SrMgAuSi2 [#22]; r2SCAN; density of states within about 0.4 eV of the Fermi energy 0.223 states/eV per atom
BaZn2GaSn [#107]; HSE06; lowest optical phonon frequency at Γ (imaginary shown as negative) 47.56 1/cm
Cd4S2TeSe [#119]; optB88-vdW; formation energy from the elements -0.51 eV atom⁻¹
In3GaAlP5 [Cm], at 2 GPa; r2SCAN; ε(0) 11.5
Sc6NiRu2Ir3 [#12]; MACE-MPA-0 (machine-learned potential); G_Hill 71.59 GPa; VRH-averaged elastic modulus E 186.0 GPa; highest Γ-point phonon frequency of the simulation cell 262.9 1/cm; excess enthalpy over a mechanical mixture of P4/mmm Sc2RuIr and P4/mmm Sc2NiIr -7.605 meV/atom; Poisson's ratio (Voigt–Reuss–Hill average) 0.299; vL (polycrystal) 5.186 km s⁻¹
Cs4Cu4Te3Se [Cm], -4.5% uniaxial strain along [100], other dimensions held; PBEsol; lowest optical phonon frequency at Γ (imaginary shown as negative) 14.21 1/cm; mean high-frequency relative permittivity 5.047; long-wavelength index of refraction (isotropic average) 2.247
CaTi2Ir3 [P4/mmm]; SCAN+rVV10; density of states within about 0.4 eV of the Fermi energy 0.513 states/eV per atom
β-cristobalite silicon(IV) oxide [#122], sheared by +3.6% between the [110] and [001] axes; PBEsol (remark: doubtful: two programs disagree under PBEsol); phonon thermal conductivity along the c-axis at 300 K 8.007 W m⁻¹ K⁻¹; vs experiment: unstrained SiO2 (quartz, P3121): thermal conductivity 11.1 W/(m K) (single crystal, along c, 311 K, natural mineral)
Sr2Ca4TeSe5 [C2], +3.38% shear strain between [100] and [010]; DD-r2SCANH; calculated bandgap 3.43 eV
LiTiRhPb [#216]; PBEsol; Poisson's ratio (Voigt–Reuss–Hill average) 0.333; vL (polycrystal) 4.490 km s⁻¹; polycrystalline transverse sound velocity 2.248 km s⁻¹; Debye temperature from elastic constants 299.5 K
ZnVO3 [Cmcm]; PBEsol; G_Hill 27.93 GPa; VRH-averaged elastic modulus E 78.22 GPa; maximum local spin moment 0.755 μB; Poisson's ratio (Voigt–Reuss–Hill average) 0.400; vL (polycrystal) 6.516 km s⁻¹; polycrystalline transverse sound velocity 2.660 km s⁻¹
CaReBr5Cl [#1]; r2SCAN+rVV10 (remark: not the ground state; without LO-TO splitting); maximum zone-center phonon frequency (no LO-TO splitting) 292 1/cm
W5MoN6 [#156]; PBEsol; lowest optical phonon frequency at Γ (imaginary shown as negative) 32.63 1/cm; basal-plane resistivity due to electron-phonon scattering at 300 K 61.63 micro-ohm cm; phonon-limited resistivity along the c axis at 300 K 39.47 micro-ohm cm; λep 1.205; electron MFP at 300 K 2.008 nm
LiK2AgO2 [#139]; PBEsol; average electron effective mass 1.01 m0
Cu2ZnSnSeTe3 [#8], +1% isotropic strain within the (001) plane; r2SCAN; lowest optical phonon frequency at Γ (imaginary shown as negative) 53.91 1/cm
cubic double perovskite strontium aluminum tantalate, at p = 8 GPa; HSE06; calculated lowest direct band-gap energy E_dir 5.267 eV
Fe2Pt3Co [#12]; N12; density of states within about 0.2 eV of the Fermi energy 0.867 states/eV per atom; spin polarisation in the vicinity of the Fermi level -57.54 %; maximum local spin moment 2.807 μB
CsAuAlF6 [#5]; r2SCAN; formation energy from the elements -2.65 eV atom⁻¹
ScHf3Ti2 [#189]; rMS-RPBEl; calculated bandgap 0.00 eV
Rh2ZnGe [P4/mmm]; MACE-MPA-0 (machine-learned potential); volume per atom 13.9 Å^3/atom
B2 MnPd [Pm-3m], +1% biaxial strain in the (110) plane; mBEEF (remark: not the ground state); density of states within about 0.2 eV of the Fermi energy 0.515 states/eV per atom; spin polarisation in the vicinity of the Fermi level -39.88 %; maximum local spin moment 4.233 μB; vs experiment: unstrained MnPd (P4/mmm): ordered moment 4.4 μB (for Mn, neutron diffraction)
Cs2Ag2SeTe [#187]; HSE06; calculated bandgap 0.83 eV
iron monoaluminide [#74], at p = 4 GPa; HSE06 (remark: doubtful: the cells may differ in a second way, such as a distortion that only some of them made, so their differences needn't come from the stated change); density of states within about 0.2 eV of the Fermi energy 0.272 states/eV per atom; spin polarisation in the vicinity of the Fermi level -32.78 %; maximum local spin moment 2.622 μB; vs experiment: FeAl (Pm-3m) at ambient pressure: ordered moment 0 μB (for Fe)
CrB-type tantalum monoboride; PET-OMAD-S (machine-learned potential) (remark: without LO-TO splitting); maximum zone-center phonon frequency (no LO-TO splitting) 604 1/cm